Computed values

| Formula | Symmetry | Theory | Formation enthalpy [eV per atom] | experiment |
|---|---|---|---|---|
| K4TiWP4 | I222, No. 23 | r2SCAN+rVV10 | -0.63 | - |
| GeBr4 | I-43m | r2SCAN+rVV10 | -0.63 | - |
| SrIrSi3 | I4mm | r2SCAN meta-GGA | -0.65 | - |
| CaWO4 | I4_1/a, No. 88 | r2SCAN+rVV10 | -2.91 | formation enthalpy -392.5 kcal/mol (298 K) |
| LiNbF6 | R-3 | r2SCAN+rVV10 | -3.40 | - |
| Be(OH)F | P2_12_12_1, No. 19 | r2SCAN+rVV10 | -2.50 | - |
| LiGeSbTe3 | R3m, No. 160 | r2SCAN+rVV10 | -0.31 | - |
| Th4MoReC4 | Cm | r2SCAN meta-GGA | -0.27 | - |
| YZn2 | Fd-3m, No. 227 | DFT (PBEsol) | -0.36 | YZn2 (Imma): formation enthalpy -0.4968 eV/atom (powder, 298 K, zinc vapour pressure by dew point) |
| CoSc(BO3)2 | P2_1/c, No. 14 | r2SCAN+rVV10 | -2.60 | - |
| Cd2B5O9I·H2O | P1, No. 1 | DFT (PBEsol) | -1.93 | - |
| Li3Cu4CoO8 | C2/m, No. 12 | r2SCAN meta-GGA | -1.23 | - |
| Cs2SCl5 | P4/mmm, No. 123 | r2SCAN+rVV10 | -1.34 | - |
| Pt3PbP | P4mm, No. 99 | DFT (PBEsol) | -0.38 | - |
| K4Nb3SbO12 | Cm, No. 8 | r2SCAN meta-GGA | -2.52 | - |
| Ti2MoRu | Fm-3m, No. 225 | r2SCAN meta-GGA | -0.40 | - |
| GeP | Fm-3m, No. 225 | DFT (PBEsol) | 0.02 | GeP (C2/m): formation enthalpy -21 kJ/mol, or -0.11 eV/atom (298.15 K) |
| K2S2 | Immm, No. 71 | r2SCAN+rVV10 | -1.09 | K2S2 (P-62m): formation enthalpy -432 kJ/mol (powder, 298.15 K, National Bureau of Standards selected value from evaluated thermochemical measurements) |
| BaMg4Cd4 | I4/mmm | DFT (PBEsol) | -0.19 | - |
| CrTiO5 | P4/n | r2SCAN meta-GGA | -2.35 | - |
| BaTl3 | P6_3/mmc, No. 194 | r2SCAN meta-GGA | -0.39 | - |
| Li2InPb | Fm-3m, No. 225 | r2SCAN meta-GGA | -0.32 | - |
| PrPdSi3 | I4mm, No. 107 | r2SCAN meta-GGA | -0.67 | - |
| K3Sb | P63/mmc | r2SCAN+rVV10 | -0.55 | formation enthalpy -188 kJ/mol (hexagonal DO18, 298 K) |